- ferroelectric LiTaO3 in R3c, Co substituting for Ta, 1 in 8: DFT-HSE06 (remark: doubtful) computed widest gap near the Fermi level 1.206 eV; vs observed: undoped LiTaO3 (near-stoichiometric ferroelectric LiTaO3, R3c): optical gap = 4.7 eV (UV-visible-NIR absorption)
- β-cristobalite silica in #122, bismuth at the silicon position, 12.5% Bi substitution: optB88-vdW computed widest gap near the Fermi level 3.924 eV, computed gap between filled and empty levels 0.372 eV; vs observed: undoped SiO2 (quartz, P3121): band gap = 9.0 eV (approximate)
- Cu4Ga3AlO8 in #10, silver at the copper position (site 1 of 2), 1 out of 8: N12 computed widest gap near the Fermi level 1.294 eV, computed gap between filled and empty levels 1.294 eV
- Na2MnNiO4 in #10: HSE03 computed widest gap near the Fermi level 1.412 eV, computed gap between filled and empty levels 1.412 eV, largest spin moment on one atom 3.022 μB
- CdSn5Se6 in #12, neutral selenium monovacancy (site 1 of 2), supercell size: 36 atoms: DFT-r2SCAN computed widest gap near the Fermi level 0.231 eV, computed gap between filled and empty levels 0.231 eV
- Rb2Ni3S4 in #69: HSEsol computed widest gap near the Fermi level 2.198 eV, computed gap between filled and empty levels 2.198 eV
- RuSeTe in #198, neutral tellurium monovacancy, supercell size: 24 atoms: r2SCAN+rVV10 computed widest gap near the Fermi level 0.215 eV, computed gap between filled and empty levels 0.215 eV
- alpha-mercury sulfide, cadmium at the mercury position, 16.7% Cd substitution: HSE06+D3 computed widest gap near the Fermi level 2.398 eV, computed gap between filled and empty levels 2.398 eV; vs observed: undoped HgS (red HgS, P3121): band gap = 2.1 eV
- Ca5As4P4 in #12, sulfur at the arsenic position, 1 out of 8: r2SCAN+D3(BJ)-ATM computed widest gap near the Fermi level 0.390 eV, computed gap between filled and empty levels 0.000 eV
- Cd8S7Se in R3m: DFT-PBEsol computed widest gap near the Fermi level 0.655 eV, computed gap between filled and empty levels 0.655 eV
- B3P2As in Pmm2, Be substituting for B (site 2 of 4), 1 in 12: DFT-HSE06 computed widest gap near the Fermi level 1.482 eV, computed gap between filled and empty levels 0.000 eV
- Zn2GeSiN4 in #121, neutral silicon antisite on the germanium site, supercell size: 40 atoms: GW (G0W0@r2SCAN) computed widest gap near the Fermi level 3.442 eV, computed gap between filled and empty levels 3.442 eV
- layered perovskite Rb2NiF4, copper at the nickel position, 1 out of 4: MS-PBEl computed widest gap near the Fermi level 1.520 eV, computed gap between filled and empty levels 0.791 eV
- In3PAs2 in #8: B1WC computed widest gap near the Fermi level 0.802 eV, computed gap between filled and empty levels 0.802 eV; vs observed: In3PAs2 (alloy, F-43m): band gap = 0.7 eV (0 K, transmission edge and photoluminescence)
- nickel chloride in #186: DFT (LDA) computed widest gap near the Fermi level 0.529 eV, computed gap between filled and empty levels 0.529 eV; vs observed: NiCl2 (R-3m): band gap = 4.7 eV (single crystal, 100 K, photoconductivity)
- potassium tin tribromide in #63: DFT-HSE06 computed widest gap near the Fermi level 2.776 eV, computed gap between filled and empty levels 2.776 eV